According to DD-RSH-CAM, beta-PbO (Pbcm) (at 4 GPa) has a calculated direct gap Eg,dir of 3.050 eV. Experimentally, PbO (P4/nmm) at ambient pressure has a smallest direct gap of 2.84 eV (300 K, optical absorption).

According to rev-vdW-DF2, Zr3PtS8 (P-3m1) has a calculated direct gap Eg,dir of 1.134 eV.

According to vdW-DF2, wurtz-stannite Cu2ZnGeSe4 (+1.6% biaxial strain in the (100) plane) has a cell volume per atom of 25.5 Å3/atom. As measured, unstrained Cu2ZnGeSe4 (I-42m) has a volume of 21.73 Å³/atom (diffraction).

According to SevenNet-l3i5 (machine-learned potential), Rb2GeSe2O8 (R-3m) has an enthalpy of formation of -1.07 eV per atom.